Computed values

[LDA] RuBi2LaO6 in R3, #146: magnetic moment = 0.10 μB per atom
[PBEsol] WTiO5 in Pm, #6, -2% isotropic strain within the (001) plane: calculated band gap = 1.37 eV
[PBE] Co3Mn in Pm-3m (remark: doubtful): calculated band gap = 0.00 eV
[MACE-MPA-0 (machine-learned potential)] Mg3ZnO4 in Cmmm (remark: without LO-TO splitting): highest zone-center phonon = 534 cm⁻¹
[PBE] Zr2Ca3O7 in I4/mmm, #139, keeping the Sr3Zr2O7 lattice: mean distance to the nearest neighbour = 2.196 Å, mean distance from the Ca site to its first shell of neighbours = 2.871 Å
[WC] Mn2CoPdNi12 in I4/mmm: magnetic moment = 0.95 μB per atom
[GFN1-xTB (tight binding)] Ni3CoSi4 in Pm, #6, +1.5% shear deformation between [100] and [010]: energy relative to the unstrained cell = 0.531 meV/atom, shear stress = 0.850 GPa
[HSEsol] TiFe2BaO6 in R3, #146: calculated smallest direct gap = 3.086 eV, largest spin moment on one atom = 4.111 μB
[r2SCAN] MgZn3SeTe3 in P3m1, at 3 GPa: volume = 26.7 Å³ per atom
[SevenNet-l3i5+D3(BJ) (machine-learned potential)] BaMgSTe in R3m: shear modulus (Hill average) = 12.56 GPa, Young's modulus (Hill average) = 34.65 GPa, elastic constant C11 = 60.38 GPa, elastic constant C12 = 47.75 GPa, elastic constant C13 = 35.87 GPa, elastic constant C33 = 69.14 GPa
[PET-OMat-S (machine-learned potential)] TaY3O7 in Cmcm, #63: volume = 13.4 Å³ per atom; vs experiment: TaY3O7 (C2221): volume 13.17 Å³/atom (diffraction)
[PBE] PtCoDy in P63/mmc, #194: volume = 18.9 Å³ per atom
[PBEsol] Ti2Zr2HfN5 in R-3m, #166, +2% axial strain along [0001] at fixed cross-section: mean distance to the nearest neighbour = 2.198 Å, shortest distance from N to its first shell of neighbours = 2.151 Å, longest distance from N to its first shell of neighbours = 2.297 Å
[PBE] GaScO3 in R32, #155: electron effective mass = 0.37 electron masses
[PBE+D3(BJ)] ReVS4 in P-3m1, #164: density = 6.173 g/cm³, mean distance to the nearest neighbour = 2.363 Å, lattice constant a = 3.133 Å, lattice constant c = 23.12 Å, mean distance from the V site to its 6 nearest neighbours = 2.335 Å
[PBEsol] K2NiF4 in I4/mmm, +2.25% shear strain between [100] and [001]: largest spin moment on one atom = 1.537 μB, energy relative to the unstrained cell = 0.406 meV/atom, shear stress = 0.397 GPa; vs experiment: unstrained K2NiF4 (K2NiF4 type, I4/mmm): ordered moment 2 μB (for Ni)
[RPBE] AlGaInN3 in P3m1, #156 (remark: doubtful: it includes the strain energy of another functional's geometry): formation energy = -0.31 eV per atom
[r2SCAN] ScLiSe2 in Pna21, #33, keeping the LiInSe2 lattice (remark: doubtful): hole mass (harmonic mean over directions) = 2.367 m_e
[PBE] Sn in Pmmn: density = 7.087 g/cm³, mean distance to the nearest neighbour = 3.285 Å, lattice constant a = 4.008 Å, lattice constant b = 4.074 Å, lattice constant c = 3.407 Å, shortest distance from Sn to another atom = 3.285 Å; vs experiment: Sn (phase not stated): density 7.3 g/cm³ (293 K, higher of two allotrope values)
[PBE] ordered Ti0.5Hf0.5C in R3m, #160: formation energy = -0.24 eV per atom
[WC] Mo2WTaC4 in P-6m2, #187: volume = 12.1 Å³ per atom
[PBE+D3(BJ)] tetradymite-type Sb2SeTe2 in R-3m, -0.8% biaxial strain in the (0001) plane (remark: without LO-TO splitting): highest zone-center phonon = 183 cm⁻¹; vs experiment: unstrained Sb2SeTe2 (rhombohedral tetradymite-type, R-3m): highest zone-centre phonon 168 cm⁻¹ (300 K, polarised micro-Raman)
[LDA] CuNi3Co4 in Pmmm, #47, +3% axial strain along [010] at fixed cross-section: density of states within about 0.2 eV of the Fermi level = 1.204 states/eV per atom, spin polarisation near the Fermi level = -72.18 %, largest spin moment on one atom = 1.668 μB, energy relative to the unstrained cell = 9.241 meV/atom, uniaxial stress, positive in tension = 9.680 GPa
[PET-OMAD-S (machine-learned potential)] PbInAg6 in P4/mmm, #123: volume = 18.5 Å³ per atom
[PBEsol] Cu2AgNi in R-3m, #166: density of states within about 0.2 eV of the Fermi level = 0.539 states/eV per atom, mean Fermi velocity = 5.427 10⁵ m/s, spin polarisation near the Fermi level = -12.24 %, largest spin moment on one atom = 0.162 μB, Drude plasma energy (mean over directions) = 6.269 eV, Drude plasma energy (in the basal plane) = 6.412 eV
[PBE] B7N4P3 in R3m, #160, -0.75% isotropic strain within the (0001) plane: density of states within about 0.4 eV of the Fermi level = 0.047 states/eV per atom
[SevenNet-0 (machine-learned potential)] Pt3RuZr4Si4 in Pm, #6: shear modulus (Hill average) = 47.23 GPa, Young's modulus (Hill average) = 130.2 GPa, Poisson's ratio (Hill average) = 0.379, longitudinal speed of sound in a polycrystal = 4.982 km/s, transverse speed of sound in a polycrystal = 2.203 km/s, elastic Debye temperature = 290.5 K
[PET-OMAD-S (machine-learned potential)] Sn3C3Si2 in P3m1, #156 (remark: doubtful: it relaxed to a cell whose proportions differ from the given one's by over 8%; without LO-TO splitting): highest zone-center phonon = 790 cm⁻¹
[PBEsol] Hg3Cd2MgSe6 in P3m1, #156: volume = 28.2 Å³ per atom
[MACE-MPA-0 (machine-learned potential)] Al2GeSiO7 in Cm, #8: lowest optical phonon at the zone centre (negative if imaginary) = 43.73 cm⁻¹
[PBE] Mn2BiTiO6 in R3, #146: density of states within about 0.2 eV of the Fermi level = 0.405 states/eV per atom, spin polarisation near the Fermi level = -100 %, largest spin moment on one atom = 4.627 μB
[PBEsol] VNbO5 in Cm, #8: lattice constant a = 12.30 Å, lattice constant b = 3.701 Å, lattice constant c = 3.980 Å, density = 4.104 g/cm³, mean distance to the nearest neighbour = 1.769 Å, β of the conventional cell = 90.82 °